Calculated properties

Formula & Symmetry & Case & Method & Remark & Result & observed \\
\hline
HgGa2S2Se2 & C2 & +4.5% [100]/[010] shear strain & TASK & - & calculated minimum direct band gap 2.291 eV & - \\
CaO & - & ε_[110] = +0.8%, uniaxial & r²SCAN+D3(BJ) & - & calculated minimum direct band gap 4.543 eV & unstrained CaO (NaCl type, Fm-3m): smallest direct gap = 6.88 eV (single crystal, 2 K, direct gap at X point) \\
SBr & Aea2 & - & HISS+SOC & - & calculated minimum direct band gap 3.970 eV & - \\
Ge5Si & I-4m2 & biaxially strained by -0.8% in the (001) plane & B3PW91 & doubtful: the k-mesh, or the interpolation on it, may be too coarse & calculated minimum direct band gap 1.595 eV & - \\
Ga3AlPAs3 & Pmm2 & +3% biaxial strain in the (001) plane, other dimensions held & optB86b-vdW & - & calculated minimum direct band gap 0.382 eV & - \\
Sr3Zn3BiAs2H3 & R3 & - & DD-r²SCANH & - & calculated minimum direct band gap 1.916 eV & - \\
Hg2SSe & P-4m2 & constrained to the Cd2SSe lattice & HSE12 & - & calculated minimum direct band gap 0.334 eV & - \\
PbMg4Te2Se3 & Cm & - & HSEsol+SOC & - & calculated minimum direct band gap 2.376 eV; orientationally averaged effective hole mass (harmonic average) 1.026 m_0 & - \\
MgCd2S3 & P-3m1 & - & BEEF-vdW & - & calculated minimum direct band gap 1.539 eV & - \\
stannite Cu2ZnGeS4 & I-42m & ε_[001] = +2.4%, uniaxial & SCAN & - & calculated minimum direct band gap 0.713 eV & unstrained Cu2ZnGeS4 (stannite, I-42m): band gap = 2.25 eV (300 K, direct) \\
La4O4TeS & Cmmm & - & HSE06 & - & calculated minimum direct band gap 3.421 eV & - \\
CsRbH2I4 & I422 & - & SOGGA11-X & - & calculated minimum direct band gap 5.995 eV & - \\
MgCN2 & R-3m & - & AM05 & - & calculated minimum direct band gap 4.661 eV & - \\
Ga2In2BN5 & Imm2 & - & DD-RSH-CAM & - & calculated minimum direct band gap 2.074 eV & - \\
GeSi3 & P-4m2 & +4.5% [100]/[001] shear strain & MN15 & - & calculated minimum direct band gap 2.254 eV & - \\
InO & I4/mmm & - & HSE06 & - & calculated minimum direct band gap 1.618 eV & - \\
CdSn2O5 & Cmcm & constrained to the ZnSn2O5 lattice & LDA & - & calculated minimum direct band gap 0.953 eV & - \\
SnSSe & P-3m1 & - & LDA & - & calculated minimum direct band gap 1.067 eV & - \\
Ga2TeSe & P-6m2 & - & r²SCAN+D4 & - & calculated minimum direct band gap 0.642 eV & GaTe0.5Se0.5 (alloy, monoclinic, C2/m): band gap = 1.8 eV (nanostructure, photoluminescence) \\
NiO2F2 & P-1 & +1.2% uniaxial strain along [010] & HSE06 & - & calculated minimum direct band gap 2.186 eV & - \\
AlGaN2 & R3m & biaxially strained by -0.8% in the (0001) plane & LDA & - & calculated minimum direct band gap 2.797 eV & - \\
Al5P3As2 & R3m & - & SCAN0 & - & calculated minimum direct band gap 4.045 eV & - \\
RbSnSb & R3m & - & WC & - & calculated minimum direct band gap 0.332 eV & - \\
Cd4HgTe5 & I-4 & - & r²SCAN0 & - & calculated minimum direct band gap 1.994 eV & Cd4HgTe5 (alloy, F-43m): band gap = 1.05 eV (300 K, optical transmission) \\
MgZrO3 & R3c & - & r²SCANh & - & calculated minimum direct band gap 6.287 eV & - \\
InGa2N3 & I-4m2 & - & DD-RSH-CAM & doubtful: the k-mesh, or the interpolation on it, may be too coarse & calculated minimum direct band gap 1.807 eV & - \\
Al4PAs2Sb & I-42m & ε_[100] = +1%, uniaxial & HSE06 & - & calculated minimum direct band gap 1.794 eV; E_strain 0.574 meV/atom; applied uniaxial stress (σ > 0 for tension) 0.793 GPa & - \\
Na2H2S & C2/c & - & GW (G0W0 from r²SCAN) & - & calculated minimum direct band gap 6.036 eV & - \\
AgTl4AlSe8 & P-42m & constrained to the AgIn4AlSe8 lattice & HSE06 & - & calculated minimum direct band gap 0.726 eV & - \\
CsZn4P2As & P4/mmm & - & HSE06 & - & calculated minimum direct band gap 0.939 eV & - \\
Sc2AsPSe8 & P1 & constrained to the Au2AsPSe8 lattice & MVS & - & calculated minimum direct band gap 0.532 eV & - \\
δ-Ga2O3 & - & P = 3 GPa & HSE06 & - & calculated minimum direct band gap 4.570 eV & Ga2O3 (β, C2/m) at ambient pressure: smallest direct gap = 4.9 eV (ARPES) \\